Calculated properties

yttrium chromium boride (YCr2B6) (#71) | DFT (r2SCAN) | mean atomic volume 9.2 Å³ per atom
layered perovskite strontium pyroniobate (#36) | DFT (r2SCAN) | mean atomic volume 13.9 Å³ per atom; vs lab value: volume = 13.58 Å³/atom (diffraction)
CsCl-type PdAl | DFT (r2SCAN) | mean atomic volume 14.2 Å³ per atom
CaGa2Ge2 (P-3m1) | DFT (r2SCAN) | mean atomic volume 21.6 Å³ per atom
Ba8As5H (C2) | DFT (r2SCAN) | mean atomic volume 35.2 Å³ per atom
cesium palladium hydride (Cs2PdH6) (#225) | DFT (r2SCAN) | mean atomic volume 20.2 Å³ per atom
cesium magnesium fluoride (Cs2MgF4) (#139) | DFT (r2SCAN) | mean atomic volume 18.4 Å³ per atom
Al2CS (#164) | DFT (r2SCAN) | mean atomic volume 15.9 Å³ per atom
calcium manganese tin oxide (CaMn2SnO6) (#86) | r²SCAN+U | mean atomic volume 11.1 Å³ per atom
Ti2Si2O7 (C2/m) | hybrid DFT (HSE06) | mean atomic volume 11.0 Å³ per atom
TaNi2Te2 (Pnma) | r²SCAN+rVV10 | mean atomic volume 19.8 Å³ per atom; vs lab value: volume = 19.68 Å³/atom (diffraction)
ordered Hg0.4Cd0.6Se0.2S0.8 (#119) | DFT (r2SCAN) | mean atomic volume 26.3 Å³ per atom
vanadium selenide (V3Se2) (#139) | r²SCAN+rVV10 | mean atomic volume 17.0 Å³ per atom
Nb2C (Pbcn) | DFT (r2SCAN) | mean atomic volume 14.0 Å³ per atom
C2S7Cl6 (#2) | r²SCAN+rVV10 | mean atomic volume 24.6 Å³ per atom; vs lab value: volume = 25.15 Å³/atom (diffraction)
V4AlC3 MAX phase | DFT (r2SCAN) | mean atomic volume 10.4 Å³ per atom
Mg2Ga2Te5 (P-3m1) | r²SCAN+rVV10 | mean atomic volume 29.7 Å³ per atom
Y3CoAl3 (C2/m) | DFT (r2SCAN) | mean atomic volume 22.2 Å³ per atom
zirconium nickel arsenide (Zr2NiAs2) (#194) | DFT (r2SCAN) | mean atomic volume 17.5 Å³ per atom
NiGaCrO4 (P4122) | r²SCAN+U | mean atomic volume 10.1 Å³ per atom
intermetallic TiIn (#123) | DFT (r2SCAN) | mean atomic volume 19.2 Å³ per atom
Al(SeH)Se (#29) | DFT (r2SCAN) | mean atomic volume 22.9 Å³ per atom
barium monoferrite (#36) | DFT (r2SCAN) | mean atomic volume 15.4 Å³ per atom; vs lab value: volume = 15.47 Å³/atom (diffraction)
LaCoO3 (C2/c) | hybrid DFT (HSE06) | mean atomic volume 11.3 Å³ per atom; vs lab value: volume = 11.11 Å³/atom (diffraction)